Calculated properties

- Ti$_{2}$FePtSb$_{2}$ (titanium iron platinum antimonide) (space group No. 43): TPSSh calculated largest eigenvalue gap in the neighborhood of the Fermi level 1.435 eV, calculated energy gap between occupied and unoccupied states 1.435 eV
- chalcopyrite silver aluminum disulfide, Ge atom occupying a S lattice site (Ge$_{S}$), 1 in 16: DD-RSH-CAM (remark: doubtful) calculated largest eigenvalue gap in the neighborhood of the Fermi level 1.576 eV; vs experiment: undoped AgAlS2 (I-42d): band gap = 3.13 eV (single crystal, room-temperature gap)
- LaF2I (space group R-3m), neutral I vacancy, 32-atom cell: HSE06+D3(BJ) calculated largest eigenvalue gap in the neighborhood of the Fermi level 2.832 eV, calculated energy gap between occupied and unoccupied states 1.323 eV, net spin magnetisation per cell 1 μ_B, largest local spin magnetic moment μ$_{spin}$ 0.063 μ_B
- orthorhombic calcium zirconium oxide, Ta atom occupying a Ca lattice site (Ta$_{Ca}$), 12.5% Ta: DFT-PBEsol calculated largest eigenvalue gap in the neighborhood of the Fermi level 3.013 eV, calculated energy gap between occupied and unoccupied states 0.451 eV